Calculated properties

| compound | space group | system | method | remark | result | measured |
|---|---|---|---|---|---|---|
| NiCo2Fe3 | P4/mmm | (001) biaxial strain, ε_∥ = -3% | PBE | - | lattice constant a 2.780 Å | - |
| PdPtFe6 | P4/mmm | substitutional Ni on the Fe site (site 2 of 2), 1 in every 24 substituted | PBEsol | - | lattice constant a 5.193 Å; length of lattice vector c 3.666 Å; doped-site bond distance d_avg, averaged over the 12 nearest neighbours 2.564 Å; ΔV/V (per-atom volumes) -0.199 % | - |
| WGeSi | I4mm | substitutional Bi on the Si site, 1 in every 9 substituted | PBEsol | - | lattice constant a 3.291 Å; length of lattice vector c 8.137 Å; doped-site bond distance d_avg, averaged over the 10 nearest neighbours 2.776 Å; ΔV/V (per-atom volumes) 3.702 % | - |
| Pb2ZrTiO6 | I4mm | Sb substituting for Pb, 1 in 8 | PBE | - | lattice constant a 5.716 Å; length of lattice vector c 8.642 Å; doped-site bond distance d_avg, averaged over the 4 nearest neighbours 2.156 Å; ΔV/V (per-atom volumes) -0.947 % | - |
| Co5Pd | P-6m2 | substitutional Fe on the Co site (site 3 of 3), x_Fe = 5% | PBE | - | lattice constant a 2.572 Å; length of lattice vector c 12.34 Å; doped-site bond distance d_avg, averaged over the 12 nearest neighbours 2.576 Å; ΔV/V (per-atom volumes) 0.454 % | - |
| SnSi5Ge6 | Pm | Ga substituting for Si (site 4 of 5), 1 in 10 | r2SCAN | - | lattice constant a 6.926 Å; lattice parameter b 3.979 Å; length of lattice vector c 9.806 Å; doped-site bond distance d_avg, averaged over the 4 nearest neighbours 2.435 Å; ΔV/V (per-atom volumes) 0.511 % | - |
| hafnium titanate (HfTiO4) | I-4m2 | substitutional vanadium on the Ti site, 1 in every 5 substituted | PBE | - | lattice constant a 3.914 Å; length of lattice vector c 10.08 Å; doped-site bond distance d_avg, averaged over the 6 nearest neighbours 1.964 Å; ΔV/V (per-atom volumes) -0.482 % | - |
| iron monoantimonide (FeSb) | P63/mmc | - | PBE | - | lattice constant a 4.045 Å; length of lattice vector c 5.004 Å; mass per unit volume 8.317 g cm⁻³; average distance from each atom to its closest neighbor 2.576 Å; shortest interatomic distance d_min 2.502 Å | a = 4.06, c = 5.13 Å (NiAs type), density 8.05 g/cm³ (hexagonal, X-ray diffraction) |
| MoW3 | Cmmm | substitutional Zr on the W site (site 4 of 4), x_Zr = 4.17% | PBEsol | - | lattice constant a 3.157 Å; lattice parameter b 4.468 Å; length of lattice vector c 17.85 Å; doped-site bond distance d_avg, averaged over the 8 nearest neighbours 2.755 Å; ΔV/V (per-atom volumes) 0.673 % | - |
| CuTh2 | I4/mcm | - | r2SCAN | doubtful: the k-mesh, or the interpolation on it, may be too coarse | lattice constant a 7.326 Å; length of lattice vector c 5.682 Å | a = 7.324, c = 5.816 Å (C16) |
| Rh6MgAs4 | P-6m2 | substitutional Fe on the Rh site (4-fold site), 1 in every 18 substituted | PBEsol | - | lattice constant a 7.209 Å; length of lattice vector c 3.623 Å; doped-site bond distance d_avg, averaged over the 4 nearest neighbours 2.346 Å; ΔV/V (per-atom volumes) -0.841 % | - |
| Zn4CuMgO6 | P3m1 | substitutional Al on the Zn site (site 4 of 4), x_Al = 25% | PBE | doubtful: the cells may differ in a second way, such as a distortion that only some of them made, so their differences needn't come from the stated change | lattice constant a 3.316 Å; length of lattice vector c 15.33 Å; doped-site bond distance d_avg, averaged over the 4 nearest neighbours 1.929 Å; ΔV/V (per-atom volumes) -1.552 % | - |
| Mn2BiAs | P-6m2 | - | PBEsol | - | lattice constant a 3.791 Å; length of lattice vector c 5.827 Å; mass per unit volume 9.015 g cm⁻³; average distance from each atom to its closest neighbor 2.581 Å; shortest interatomic distance d_min 2.528 Å | - |
| FeB-type TiSi | Pnma | - | PBE | - | lattice constant a 6.531 Å; lattice parameter b 3.650 Å; length of lattice vector c 5.008 Å | a = 6.55, b = 3.64, c = 4.99 Å (published cell of synthetic TiSi, on the paper's own axes) |
| permingeatite (Cu3SbSe4) | - | substitutional Ge on the Sb site, 1 in every 4 substituted | PBE | - | lattice constant a 5.685 Å; length of lattice vector c 11.35 Å; doped-site bond distance d_avg, averaged over the 4 nearest neighbours 2.471 Å; ΔV/V (per-atom volumes) -1.730 % | - |
| Ga3Mg | P63/mmc | substitutional Al on the Mg site, 1 in every 6 substituted | r2SCAN | - | lattice constant a 5.828 Å; doped-site bond distance d_avg, averaged over the 12 nearest neighbours 2.902 Å; ΔV/V (per-atom volumes) -0.336 % | - |